Calculated properties

With PBE, we obtain for FeBC (P63mc) ((11-20) biaxial strain, ε = -0.5%) a total magnetic moment per atom of 0.86 μB per atom.

Calculations on Ba2ScTaO6 (P4/mmm) (+1.5% strain applied along the [100] axis) with WC yield a calculated Eg of 1.12 eV. As measured, unstrained Ba2ScTaO6 (Fm-3m) has a band gap of 4.66 eV (powder, diffuse reflectance).

Calculations on LaHfNO2 (Pmma) (at 9 GPa) with r2SCAN yield an average electron effective mass of 0.53 m_0.

Calculations on Fe2BSb (P21) with RPBE yield a density of states N(E) averaged over approximately EF ± 0.2 eV of 0.638 states/eV per atom, a spin polarisation near the Fermi level of -40.12 % and a highest spin magnetic moment among all atomic sites of 2.288 Bohr magnetons.